Within r²SCAN+U, monoclinic LaCoO3 (space group Cm) is found to have a magnetic moment per atom of 0.0 μB/atom. In experiments on LaCoO3 (perovskite, pseudocubic), the saturation moment per atom is 0.7 μB (10 K, per Co, at 25 kOe in plane; epitaxial film, tensile-strained on SrTiO3/Si(100), SQUID magnetometry).

Within r2SCAN, trigonal CaMg3Mn2N4 (space group P3m1) is found to have a magnetic moment per atom of 0.0 μB/atom.

Within r2SCAN, monoclinic RhPdBi4 (space group Cm) is found to have a magnetic moment per atom of 0.0 μB/atom.

Within r2SCAN, tetragonal FeCo2Ni (space group I-4) is found to have a magnetic moment per atom of 1.8 μB/atom.

Within PBE, monoclinic La4Y2O9 (space group C2/m) is found to have a magnetic moment per atom of 0.0 μB/atom.

Within r2SCAN, tetragonal UIrPtAlSi (space group P4/nmm) is found to have a magnetic moment per atom of 0.0 μB/atom.

tetragonal UAsTe (space group I4/mmm) was studied in r2SCAN (remark: the magnetic order is undecided), where its magnetic moment per atom equals 0.8 μB/atom. In experiments on UAsTe (I4/mmm), the saturation moment per atom is 0.43 μB (magnetization).

orthorhombic BaPb2F6 (space group Pnma) was studied in PBE0, where its magnetic moment per atom equals 0.0 μB/atom.